{"formula": "OsOI2Cl", "sg": "C2/m", "xc": "r2SCAN+rVV10", "volume per atom [A^3/atom]": 25.4}
{"formula": "V₂GeN", "sg": "P6₃/mmc, No. 194", "xc": "DFT (r2SCAN)", "volume per atom [A^3/atom]": 11.9}
{"formula": "Sc4CoRh2Pd", "sg": "R-3m", "xc": "DFT (r2SCAN)", "volume per atom [A^3/atom]": 16.7}
{"formula": "CoTi3V2(PO4)6", "sg": "P1", "xc": "r2SCAN+U", "volume per atom [A^3/atom]": 12.2}
{"formula": "Pa₂YNa₃Se₆", "sg": "C2/m, No. 12", "xc": "r2SCAN+rVV10", "volume per atom [A^3/atom]": 25.6}
{"formula": "N₂O₄", "sg": "P2₁/c, No. 14", "xc": "r2SCAN+rVV10", "volume per atom [A^3/atom]": 12.2, "expt.": "volume = 13.54 Å³/atom (228 K, diffraction)"}
{"formula": "Al₂Ni₂Si", "sg": "Pmmn, No. 59", "xc": "DFT (r2SCAN)", "volume per atom [A^3/atom]": 13.0}
{"formula": "Zn₃ZrHf₂", "sg": "P4/mmm, No. 123", "xc": "DFT (r2SCAN)", "volume per atom [A^3/atom]": 17.9}
{"formula": "In₂Ca₂SrGe", "sg": "Cmcm, No. 63", "xc": "DFT (r2SCAN)", "volume per atom [A^3/atom]": 30.4}
{"formula": "PdSc6S4", "sg": "Cmcm", "xc": "DFT (r2SCAN)", "volume per atom [A^3/atom]": 18.7}
{"formula": "RbKMnI4", "sg": "P21/m", "xc": "r2SCAN+U+rVV10", "volume per atom [A^3/atom]": 42.5}
{"formula": "AlAu₃La", "sg": "P6₃/mmc, No. 194", "xc": "DFT (r2SCAN)", "volume per atom [A^3/atom]": 21.4}